First-principles data

We ran hybrid DFT (HSE06) on Tl2MnCl2Br4 [I4/mmm] and found that its maximum spin magnetic moment on a single atom is 3.389 Bohr magnetons.
We ran r2SCAN+rVV10 on tetragonal Tl2MnSiSe4 [I-42m] (remark: not the ground state) and found that its maximum spin magnetic moment on a single atom is 4.457 Bohr magnetons.
We ran MVS on a neutral copper vacancy (V_Cu) in hexagonal copper trifluoride [P6322] (24-atom cell) (remark: doubtful) and found that its maximum spin magnetic moment on a single atom is 0.064 Bohr magnetons.
Measurements on Ca4IrO6 (R-3c) find an ordered moment of 0.42 μB (for Ir, 4 K, neutron powder diffraction). When rhombohedral Ca4IrO6 [R-3c] is calculated with DFT (LDA), the maximum spin magnetic moment on a single atom is 0.532 Bohr magnetons.
We ran hybrid DFT (HSE06) on palladium replacing nickel (Pd_Ni) in wolframite-type nickel(II) molybdate (1 in 4) and found that its maximum spin magnetic moment on a single atom is 1.719 Bohr magnetons.
When bismuth replacing copper (Bi_Cu) in tetragonal Cu6MnO8 [I4/mmm] (1 in 12) is calculated with DFT (r2SCAN) (remark: doubtful: the result may have an error that comes from the set-up or the analysis), the maximum spin magnetic moment on a single atom is 3.683 Bohr magnetons.
When rhenium replacing tungsten (Re_W) in sanmartinite (zinc tungsten oxide) (1 in 4) is calculated with DFT (PBEsol) (remark: doubtful: differences from other cells or methods may come from unequal k-meshes, smearings or other settings), the maximum spin magnetic moment on a single atom is 0.394 Bohr magnetons.
We ran HISS on BaFeN3 [P-1] and found that its maximum spin magnetic moment on a single atom is 0.946 Bohr magnetons.
When a sheet of MnSnSe4 [P2/m] (1 layer) is calculated with TASK, the maximum spin magnetic moment on a single atom is 3.726 Bohr magnetons.
When rhombohedral CaNi4O8 [R-3m] is calculated with DFT (r2SCAN), the maximum spin magnetic moment on a single atom is 1.686 Bohr magnetons.
When molybdenum replacing niobium (Mo_Nb) in monoclinic niobium(V) oxytriiodide [C2] (1 in 6) is calculated with r2SCAN+rVV10 (remark: doubtful: the result may have an error that comes from the set-up or the analysis), the maximum spin magnetic moment on a single atom is 0.474 Bohr magnetons.
When trigonal cobalt(II) fluorosulfate [P-3] is calculated with r2SCAN+rVV10, the maximum spin magnetic moment on a single atom is 2.687 Bohr magnetons.